{"formula": "wurtzite indium nitride", "lab value": "volume 15.39 Å³/atom (diffraction)", "xc": "SevenNet-l3i5+D3(BJ) (machine-learned potential)", "volume [Å³ per atom]": 15.8}
{"formula": "lithium calcium silicate (Li2CaSiO4)", "sg": "No. 121", "case": "(100) surface, 7.5 Å thick", "xc": "PBEsol", "mean distance to the nearest neighbour [Å]": 1.785, "distance between the film's outermost nuclei [Å]": 6.886, "shortest distance between two atoms [Å]": 1.625}
{"formula": "ZrWS2Se2", "sg": "No. 156", "xc": "PBE+D3(BJ)", "density of states within about 0.4 eV of the Fermi level [states/eV per atom]": 0.243}
{"formula": "Li2Mg", "sg": "Cmcm", "case": "(100) surface, 7.3 Å film", "xc": "PBEsol", "remark": "doubtful", "density of states within about 0.4 eV of the Fermi level [states/eV per atom]": 0.586}
{"formula": "Co4HfZrSi4", "sg": "C2/m", "case": "(010) surface, 3.7 Å film", "xc": "RPBE", "remark": "doubtful: it includes the strain energy of another functional's geometry", "surface energy [J/m²]": 2.33}
{"formula": "ordered In0.75Ga0.25Se0.375S0.625", "case": "2D sheet", "xc": "HSE06", "remark": "doubtful", "ionization potential [eV]": 6.76}
{"formula": "ordered HfTa1.5Nb0.5N3", "sg": "No. 187", "case": "neutral B interstitial defect (B_i), 48-atom supercell", "xc": "r²SCAN", "density of states within about 0.4 eV of the Fermi level [states/eV per atom]": 0.271}
{"formula": "ordered TiNiGe0.5Si0.5 (100)", "sg": "No. 31", "case": "5.5 Å thick", "xc": "PBEsol", "mean distance to the nearest neighbour [Å]": 2.372, "distance between the film's outermost nuclei [Å]": 4.214, "shortest distance between two atoms [Å]": 2.237}
{"formula": "Li-Au compound Li3Au", "sg": "No. 225", "case": "Mg replacing Li (Mg_Li) (next to 8 Li), 1 of 24 replaced", "xc": "PBEsol", "density of states within about 0.4 eV of the Fermi level [states/eV per atom]": 0.344}
{"formula": "cubic perovskite cesium niobate", "xc": "MACE-MPA-0 (machine-learned potential)", "longitudinal speed of sound in a polycrystal [km/s]": 6.877, "transverse speed of sound in a polycrystal [km/s]": 4.010, "elastic Debye temperature [K]": 541.8}
{"formula": "ordered Mg0.5Zn0.5Se", "sg": "No. 156", "case": "neutral antisite Se on the Zn sublattice (Se_Zn), referenced to the elemental phases, 36 atoms per supercell, biaxial ε∥ = -0.8% in (0001)", "xc": "PBEsol", "formation energy [eV]": 2.91}
{"formula": "strontium titanium nickel antimonide (SrTiNi2Sb2)", "sg": "No. 160", "case": "(11-20) surface, 8.6 Å thick", "xc": "MACE-MPA-0 (machine-learned potential)", "surface energy [J/m²]": 1.04}
{"formula": "ordered Zr0.5Ti0.5N (110)", "sg": "No. 123", "case": "4.4 Å thick", "xc": "PBE", "work function [eV]": 2.54}
{"formula": "cubic Laves phase NbCo2", "xc": "PBE", "density of states within about 0.4 eV of the Fermi level [states/eV per atom]": 1.585, "spin polarisation near the Fermi level [%]": -3.25}
{"formula": "ordered Sn0.25Ge0.75O2", "sg": "No. 5", "xc": "r²SCAN", "volume [Å³ per atom]": 15.3}
{"formula": "Lu-Cu compound LuCu5", "sg": "No. 119", "case": "-2% biaxial strain in the (001) plane", "xc": "PBEsol", "density of states within about 0.4 eV of the Fermi level [states/eV per atom]": 0.463}
{"formula": "HfSeS", "sg": "No. 156", "case": "2D sheet, thickness 1 layer", "xc": "LAK", "ionization potential [eV]": 6.12}
{"formula": "ordered GeS0.5Se1.5", "sg": "No. 5", "case": "P replacing Se (P_Se) (site 1 of 2), 1-in-18 doping, with +2% equibiaxial strain parallel to (100), a {001} plane of the underlying tetragonal lattice", "xc": "PBE", "substitution energy [eV]": 1.53}
{"formula": "RbSrCO3F (11-20)", "sg": "No. 187", "case": "5.3 Å thick", "xc": "HSE06", "calculated band gap [eV]": 4.96}
{"formula": "GeSi11", "sg": "No. 8", "case": "neutral vacancy on the Si sublattice (V_Si) (site 9 of 11), 36-atom supercell", "xc": "PBE", "mean outward shift of the defect site's first shell of neighbours [Å]": -0.146, "largest shift of a host atom [Å]": 0.209}
{"formula": "magnesium cadmium zinc oxide (Mg4CdZnO6)", "sg": "No. 164", "case": "neutral antisite Zn on the Cd sublattice (Zn_Cd), supercell size: 48 atoms, reference: pure elements", "xc": "PET-OMat-S (machine-learned potential)", "formation energy [eV]": -0.57}
{"formula": "lead tin selenide (PbSnSe3)", "sg": "No. 156", "xc": "rev-vdW-DF2", "calculated band gap [eV]": 0.00}
{"formula": "CSi3 (11-20)", "sg": "No. 156", "case": "10.1 Å thick", "xc": "r²SCAN", "mean distance to the nearest neighbour [Å]": 1.990, "distance between the film's outermost nuclei [Å]": 9.885, "shortest distance between two atoms [Å]": 1.814}
{"formula": "Al2Ga4Se5S", "case": "2D sheet", "xc": "PBE", "remark": "doubtful", "ionization potential [eV]": 5.98}